Computed values

| crystal | space group | case | experiment | method | cell volume per atom [Å³/atom] |
|---|---|---|---|---|---|
| ZrAgZnC2 | I-4m2 | at 3 GPa | - | PBEsol | 17.9 |
| B3InN4 | Imm2 | - | - | PET-MAD-S 1.6+D3(BJ) (machine-learned potential) | 11.6 |
| CP5Zr6 | C2/m | - | - | SevenNet-l3i5 (machine-learned potential) | 17.6 |
| Fe (elemental iron) | Fm-3m | - | Fe (Im-3m): volume 11.70 Å³/atom (8 K, diffraction) | CHGNet 0.3.0 (machine-learned potential) | 10.7 |